PBE+U gives a 2D sheet of TiHfAs2Br2 a computed band gap of 1.36 eV.
MACE-MPA-0 (machine-learned potential) gives monoclinic PbGe2Si3N8 [Pm, monoclinic] a bulk modulus of 131 GPa.
DFT-PBE gives orthorhombic Mn2SeSO8 [Amm2, orthorhombic] a hole mass (harmonic mean over directions) of 1.185 m_e and a largest spin moment on one atom of 4.510 μB.
MACE-MPA-0 (machine-learned potential) gives orthorhombic FePI [Pmn2_1, orthorhombic] (-1% uniaxial strain along [010]) (remark: doubtful: it relaxed to a cell whose proportions differ from the given one's by over 8%) a volume of 19.4 Å³/atom.
PET-OMat-S (machine-learned potential) gives trigonal VSiC2 [P3m1, trigonal] a lowest optical phonon at the zone centre (negative if imaginary) of 67.18 cm⁻¹.
DFT (LDA) gives tetragonal Al3GaSb4 [P-4m2, tetragonal] (at 8 GPa) a lattice constant a of 4.171 Å, a lattice constant c of 11.75 Å, a density of 5.180 g/cm³, a mean distance to the nearest neighbour of 2.548 Å, a shortest distance from Sb to its first shell of neighbours of 2.537 Å and a longest distance from Sb to its first shell of neighbours of 2.556 Å.
As measured, AlAs (F-43m) has a volume of 22.67 Å³/atom (diffraction). MACE-MPA-0 (machine-learned potential) gives wurtzite aluminum arsenide [P6_3mc, hexagonal] a volume of 23.5 Å³/atom.
DFT-PBEsol gives trigonal Cu7HgS6Te2 [P3m1, trigonal] a formation energy of -0.13 eV/atom.
LAK predicts that SnHfGe2 [R3m] has a volume of 30.4 Å³/atom.
PET-OMat-S (machine-learned potential) predicts that monoclinic SnC5Si2 [Cm, monoclinic] has a formation energy of 0.62 eV/atom.
DFT (LDA) gives hexagonal Cr2PAs [P-6m2, hexagonal] a density of states within about 0.2 eV of the Fermi level of 0.670 states/eV per atom, a mean Fermi velocity of 3.366 10⁵ m/s, a spin polarisation near the Fermi level of 25.98 % and a largest spin moment on one atom of 2.479 μB.
PET-MAD-S 1.6 (machine-learned potential) predicts that monoclinic Mo5TaN6 [C2/m, monoclinic] (+1.2% uniaxial strain along [010]) has an energy relative to the unstrained cell of 1.244 meV/atom and a uniaxial stress, positive in tension of 3.371 GPa.
DFT-PBEsol predicts that cubic PTO [Pm-3m, cubic] (remark: doubtful) has a lowest optical phonon at the zone centre (negative if imaginary) of -149.3 cm⁻¹.
HSEsol gives CuTiF6 [P-1] (on the lattice of CuSnF6) a computed band gap of 4.14 eV.
PET-OMAD-S (machine-learned potential) predicts that trigonal AlInSb2 [P3m1, trigonal] (-1% biaxial strain in the (0001) plane) has an energy relative to the unstrained cell of 1.852 meV/atom and a mean in-plane stress, positive in tension of -0.942 GPa.
As measured, unstrained TlPbI3 (Cmcm) has a band gap of 2.25 eV (single crystal). HSEsol predicts that orthorhombic thallium lead iodide (TlPbI3) [Cmcm, orthorhombic] (+4.5% shear strain between [001] and [100]) has a computed smallest direct gap of 2.808 eV.
DFT-PBE predicts that rhombohedral In2Sc3N5 [R-3m, rhombohedral] has a hole mass (harmonic mean over directions) of 0.408 m_e.
As measured, LiCl (Fm-3m) has a band gap of 9.5 eV (NaCl structure, approximate value). DFT-PBE predicts that rocksalt lithium chloride [Fm-3m, cubic] has a computed smallest direct gap of 6.452 eV.
SevenNet-l3i5+D3(BJ) (machine-learned potential) predicts that a sheet of BiSbI6 (+0.8% biaxial strain in its plane) has an energy relative to the unstrained cell of 0.457 meV/atom and a mean in-plane stress, positive in tension of 0.146 N/m.
MACE-MPA-0 (machine-learned potential) predicts that MgZnGe2O6 [Cm] has a bulk modulus of 112 GPa.
rev-vdW-DF2 predicts that trigonal MgP2H8 [P-3m1, trigonal] has a volume of 10.1 Å³/atom.
DFT (LDA) predicts that a 2D sheet of AlBSb2 has a computed smallest direct gap of 1.031 eV.
DFT (r2SCAN) gives Mo3O5Se4 [Amm2] a density of states within about 0.4 eV of the Fermi level of 0.310 states/eV per atom.
DFT-PBEsol gives rhombohedral Si5C4Ge [R3m, rhombohedral] a formation energy of -0.01 eV/atom.